1. NaPb (P4/mmm): GGA-PBE (remark: without LO-TO splitting) highest optical phonon frequency at Γ 154 cm-1
2. ordered Na₀.₂₅Li₀.₇₅H (Pmmm), biaxial ε_∥ = +1.5%, (100) plane: GGA-PBE (remark: without LO-TO splitting) highest optical phonon frequency at Γ 1080 cm-1
3. ordered Sn₀.₅Ge₀.₂₅Si₀.₂₅ (P3m1), biaxial ε_∥ = -0.75%, (0001) plane: PET-OMAD-S (machine-learned potential) (remark: without LO-TO splitting) highest optical phonon frequency at Γ 331 cm-1
4. BaLa₂HfO₆ (P4/mmm): PET-OMat-S (machine-learned potential) (remark: without LO-TO splitting) highest optical phonon frequency at Γ 595 cm-1
5. GaBP₂ (R3m), biaxial ε_∥ = -1.6%, (0001) plane: GGA-PBE (remark: without LO-TO splitting) highest optical phonon frequency at Γ 713 cm-1
6. ZrSe₂ (P3̄m1): GFN1-xTB (tight binding) (remark: doubtful: it relaxed to a cell whose proportions differ from the given one's by over 8%; without LO-TO splitting) highest optical phonon frequency at Γ 188 cm-1
7. chalcopyrite CuGaSe₂: WC (remark: without LO-TO splitting) highest optical phonon frequency at Γ 244 cm-1 [observed: highest zone-centre phonon 273 cm⁻¹ (chalcopyrite, single crystal, E mode, Raman)]
8. orthorhombic BaTiO₃, biaxial ε_∥ = -2%, (100) plane: GGA-PBEsol (remark: without LO-TO splitting) highest optical phonon frequency at Γ 503 cm-1 [observed: unstrained BaTiO3 (Amm2): highest zone-centre phonon 532 cm⁻¹ (Raman scattering)]